DFT results

[PET-OMAD-S+D3(BJ) (machine-learned potential)] In3GaAs4 in P3m1 (remark: doubtful: the cell and its end members may not have kept one structure): alloy formation enthalpy from the P63mc parent compounds InAs and GaAs = 20.65 meV per atom
[GGA-PBEsol] A15 Nb3Sn in Pm-3n: mean atomic volume = 18.1 Å³/atom [observed: volume 18.64 Å³/atom (diffraction)]
[GGA-PBEsol] HfMoN2 in P-6m2, (11-20) surface, 4.4 Å film: near-Fermi-level density of states (DOS, window half-width ≈ 0.2 eV) = 0.674 states/eV per atom
[r²SCAN] Ge3Si in P-6m2, Al atom occupying a Si lattice site, sublattice concentration 1/8: unit cell dimension a = 3.962 Å, length of lattice vector c = 13.04 Å, ⟨d⟩ from the doped site to its 4 NNs = 2.437 Å, relative change in volume per atom = 0.698 %
[HSE06@PBE] Hf2ZrSSe5 in Cm, 2D form, layer number N = 1: theoretical smallest direct gap = 1.697 eV
[SevenNet-l3i5 (machine-learned potential)] Zr3Te2S in R32: E_form = -1.02 eV per atom
[GGA-PBE] sodium telluride, slab model of the (110) surface, ~8 Å thick: theoretical energy gap = 1.85 eV
[r²SCAN] In4GaSb5(11-20) surface in R3m, 9.3 Å thick film (remark: doubtful: it includes the strain energy of another functional's geometry): surface formation energy = 0.43 J/m²
[r²SCAN] Zr3Ge3N8 in C2, Ga atom occupying a Ge lattice site (site 2 of 2), sublattice concentration 1/6: substitution energy = 0.46 eV
[optB86b-vdW] InGaS2, 2D form: electron affinity = 4.62 eV
[r²SCAN] pyrargyrite (silver thioantimonite) in R3c: unit cell dimension a = 10.92 Å, length of lattice vector c = 9.285 Å [observed: a = 11.052, c = 8.718 Å (pyrargyrite, 299 K, X-ray diffraction)]
[r2SCAN+D3(BJ)] SnSSe in P63mc, 2D form, 3 ML: theoretical energy gap = 0.72 eV [observed: SnSSe (alloy, P-3m1): band gap 1.59 eV (nanostructure, diffuse reflectance)]
[GGA-PBE] tetragonal zirconium oxysulfide(100) surface in P4/nmm, 14.4 Å thick film: average nearest-neighbor distance = 2.328 Å, separation of the film's two opposite outermost atomic planes = 14.03 Å, shortest nearest-neighbor distance = 2.018 Å
[GFN1-xTB (tight binding)] AlIn2GaN4 in P-42m: arithmetic mean of the Voigt and Reuss shear moduli = 37.66 GPa, VRH Young's modulus = 98.65 GPa, alloy formation enthalpy from the P-43m parent compounds AlIn3N4 and AlGa3N4 = -42.36 meV per atom, Poisson's ratio (Voigt–Reuss–Hill average) = 0.310, empirically estimated Vickers hardness = 5.686 GPa, polycrystalline longitudinal elastic wave velocity vl = 5.027 km/s
[LDA] Hf2TiSiO8 in P2 (remark: doubtful: it includes the strain energy of another functional's geometry): alloy formation enthalpy from the P2/c parent compounds HfTiO4 and HfSiO4 = -6.333 meV per atom
[GGA-PBE] orthorhombic iron diselenide, neutral Cu in an interstitial position, 24-atom supercell (remark: doubtful): maximum host-atom displacement = 0.174 Å